DFT-HSE06 predicts that Ga4BAs3Sb2 (space group Cm, #8) has a calculated band-gap energy of 0.93 eV. In the lab, TaO2 (P42/mnm) shows a band gap of 0.3 eV (film, spectroscopic ellipsometry). AM05 gives rutile TaO2 (space group P42/mnm) a calculated band-gap energy of 0.00 eV. BLYP+U predicts that MgHg2Zn3Te6 (space group P3m1) (-3.6% uniaxial strain along [0001], other dimensions held) has a calculated band-gap energy of 0.17 eV. TASK predicts that FrAu2CuSe2 (space group C2/m, #12) (-1% uniaxial strain along [010]) has a calculated band-gap energy of 2.37 eV. HSE12s gives Sc3CoAl3Ga2 (space group P-62m, #189) a calculated band-gap energy of 0.00 eV. DFT-HSE06 gives MgCdS2 (space group Pm, #6) a calculated band-gap energy of 2.70 eV. DD-RSH-CAM predicts that Rb2SrCd2S4 (space group C2/m) (-1% biaxial strain in the (001) plane) has a calculated band-gap energy of 3.66 eV. r²SCAN-L predicts that In2Al2N3As (space group Pm, #6) has a calculated band-gap energy of 0.00 eV. Experiment gives Ga0.5In0.5P (alloy, F-43m) a band gap of 1.9 eV (298 K, direct, random alloy (disordered Ga/In)). DFT-PBEsol predicts that CuAu-ordered InGaP2 (space group P-4m2, #115) has a calculated band-gap energy of 0.90 eV. PBEsol+D3(BJ) predicts that bismuth selenochloride (space group P6_3mc, #186) has a calculated band-gap energy of 1.09 eV. Measurements on Si0.5Ge0.5 (alloy, amorphous) find an optical gap of 1.45 eV (film, hydrogenated a-Si,Ge:H, about 50 at.% Ge, glow discharge, Tauc plot). DFT-r2SCAN predicts that SiGe (space group C2/m) has a calculated band-gap energy of 0.74 eV. Experimentally, unstrained HgTe (zincblende, F-43m) has a band gap of 0.0 eV (298 K, zero-gap, direct). optPBE-vdW gives mercury telluride (space group P4_2/mnm, #136) (+0.5% biaxial strain in the (001) plane) a calculated band-gap energy of 0.00 eV. PBEsol0 predicts that PbHg3Se2Te2 (space group Cm) has a calculated band-gap energy of 1.36 eV. DFT-HSE06 predicts that TiMo (space group Cmm2) has a calculated band-gap energy of 0.00 eV. WC gives K2SrSnS4 (space group I-42m) (-4.5% biaxial strain in the (001) plane, other dimensions held) a calculated band-gap energy of 2.28 eV. vdW-DF3-opt2 gives B4PAsSb2 (space group Amm2, #38) (+1.5% biaxial strain in the (010) plane, other dimensions held) a calculated band-gap energy of 0.69 eV. DFT-HSE06 predicts that BaHfAs2O8 (space group C2/m, #12) (on the lattice of BaHfP2O8) has a calculated band-gap energy of 6.22 eV. DFT-HSE06 predicts that CdAl4P4Te (space group R3m, #160) (+2% uniaxial strain along [11-20], other dimensions held) has a calculated band-gap energy of 0.87 eV. In the lab, PbSe0.5Te0.5 (alloy, Fm-3m) shows a band gap of 0.3 eV (300 K, optical gap). DFT-HSE06 predicts that Pb2SeTe (space group P4/nmm) has a calculated band-gap energy of 0.81 eV. TPSSh predicts that Al3PAsSb (space group Cm, #8) (+6.75% shear strain between [010] and [001]) has a calculated band-gap energy of 0.99 eV. DFT-HSE06 gives MgCdTe2 (space group P-4m2, #115) a calculated band-gap energy of 2.31 eV. PBEsol+DMFT predicts that LaTi2Si2C (space group P4/mmm) has a calculated band-gap energy of 0.00 eV. evGW0@r²SCAN predicts that cubic perovskite CsCaCl3 (space group Pm-3m) has a calculated band-gap energy of 8.56 eV. DFT-PBEsol gives CaScS2 (space group R-3m, #166) a calculated band-gap energy of 0.00 eV.